compound; symmetry; system; lab value; theory; remark; volume [A^3/atom]
brownmillerite-type Ca2Al2O5; -; under 4 GPa pressure; -; HSE06; -; 11.0
Ga2Te3; Imm2; -; -; vdW-DF-C09; -; 30.9
Ga4Se3S; P63mc; under 3 GPa pressure; -; HSE06+D3; -; 22.2
K3SiTe3; C2/m; -; volume 37.13 Å³/atom (diffraction); PBEsol; -; 36.4
Zr2CrAg; P4/mmm; -2% isotropic strain within the (001) plane; -; SevenNet-l3i5 (machine-learned potential); -; 18.3
PuGa; R-3m; -; -; LDA; "not the ground state; doubtful: it relaxed to a cell whose proportions differ from the given one's by over 8%"; 15.8
Na3Eu3Sb2Bi; P-62m; -; -; revM06; -; 30.9
Zr4Au4AlGa3; P-43m; -; -; PBEsol; -; 20.2
SrGaSiH; P3m1; -; volume 19.00 Å³/atom (diffraction); PBE0; -; 18.7
C22I14; C2/m; -; -; r2SCAN+rVV10; -; 23.8
Ti2RuNi2Ga5; P4/mmm; -; -; r²SCAN; -; 13.8
AgGaS2; R-3m; -; AgGaS2 (I-42d): volume 21.15 Å³/atom (diffraction); PET-OMat-S (machine-learned potential); -; 21.2
Si-III; -; uniaxial [110] strain of +3%; unstrained Si (Ia-3): volume 18.26 Å³/atom (diffraction); GFN1-xTB (tight binding); -; 20.5
TaW3Cu2; Cmmm; -; -; PBEsol; -; 14.7
SrBi2S4; R3m; -; -; r2SCAN+D3(BJ); -; 26.0
La2NiO4; I4/mmm; -1% isotropic strain within the (001) plane; unstrained La2NiO4 (I4/mmm): volume 13.52 Å³/atom (diffraction); PBEsol; doubtful; 12.8
Ti3Si5C8; P3m1; +2% isotropic strain within the (11-20) plane; -; HSE06; -; 11.6
La2Co2NiPt; Imm2; -; -; PET-OMat-S (machine-learned potential); -; 20.1
MoCoPd2; P4/mmm; -; -; MACE-MPA-0 (machine-learned potential); -; 14.1
Hf5In2N3; R-3m; -; -; PBEsol; -; 15.3
BeTl2GeTe4; I-42m; I-42m order with 100% unlike pairs; -; PBEsol; -; 28.2
α-B; R-3m; -1.6% uniaxial strain along [11-20]; unstrained B (R-3m): volume 7.32 Å³/atom (diffraction); PBEsol; -; 7.1
Cu2CdSnS2Se2; Fmm2; -; -; PBEsol; -; 22.4
Ag2CuIn9; C2/m; -; -; r²SCAN; -; 23.5
L12 Pd3Sn; Pm-3m; -3% biaxial strain in the (111) plane; unstrained Pd3Sn (Pm-3m): volume 15.61 Å³/atom (diffraction); PBEsol; -; 15.2
Sn2SeTe; Pmn21; -; -; rev-vdW-DF2; -; 29.7
CS2; P42/mnm; -; -; optB88-vdW; -; 26.0
TiMo3W2PtAl; Pm; -; -; PET-OMat-S (machine-learned potential); -; 15.7
La2NiFeSi4; Amm2; -; -; r²SCAN; -; 18.3
HfZrIn6; P4/nmm; -; -; PBEsol; -; 21.6
Ta4Nb4Mo; I4/mmm; -; -; PET-OMat-S (machine-learned potential); -; 17.9
UGa3; P4/mmm; -; UGa3 (Pm-3m): volume 19.16 Å³/atom (diffraction); HSE06; not the ground state; 19.6